DFT results

Crystal & Space group & System & Functional & Remark & Result & lab value \\
\hline
hexagonal ZrS₂ & P6₃/mmc & two-dimensional crystal, 4 ML & PBE+D3(BJ) & - & EA 6.07 eV & - \\
AuCuSn2 & P-6m2 & neutral Cu-on-Au antisite, 32-atom cell, from the pure elements & PBE & doubtful: it includes the strain energy of another functional's geometry & E_f 0.12 eV & - \\
InGa₂Se₃ & - & Ge_{In} (site 2 of 2) in a sheet, doped with 16.7% germanium & HSE06 & doubtful: the k-mesh, or the interpolation on it, may be too coarse & ionization potential (IP) 4.05 eV & - \\
rock-salt CaSe & Fm-3m & (110) surface, 10.4 Å film & r2SCAN & - & EA 2.34 eV & CaSe (Fm-3m): electron affinity 2.32 eV (temperature dependence of conductivity and thermionic emission) \\
PbSe & - & slab model of the (001) surface, around 9 angstroms thick, outermost lead swapped out for germanium & HSE06@PBE & - & ionization potential (IP) 5.50 eV & - \\
trigonal ordered PtS₀.₅Se₁.₅ & P3̄m1 & Sᵢ⁰, supercell of 36 atoms & PBE & - & density of states within about 0.4 eV of the Fermi energy 0.232 states/eV per atom & - \\
beta-Si₃N₄ & P6₃/m & Va_{N}⁰ (site 1 of 2), supercell of 28 atoms & PW91 & - & highest spin magnetic moment among all atomic sites 0.101 Bohr magnetons & - \\
orthorhombic SnGe₂C₃ & Imm2 & - & r2SCAN & - & V/N 13.2 Å³/atom & - \\
Al2GaAs3 & Imm2 & - & HSE06@PBE & - & calculated direct gap E_g,dir 2.205 eV & - \\
orthorhombic ordered Hf₀.₅Ti₀.₅N & Pmmn & (010)-oriented surface, film thickness 4.4 Å & PBE & - & E_surf 1.50 J/m^2 & - \\
rhombohedral SnPbSTe & R3m & Al_{Pb}, 1/7 substitution & PBE & - & unit-cell parameter a 4.430 Å; lattice parameter c 21.07 Å; average bond length at the dopant site (3 nearest neighbors) 2.402 Å; atomic volume change ΔΩ/Ω_0 -2.736 % & - \\
monoclinic HfTaTe₄ & P2/m & two-dimensional crystal, 3 ML & r²SCAN+rVV10 & - & work function Φ 4.60 eV & - \\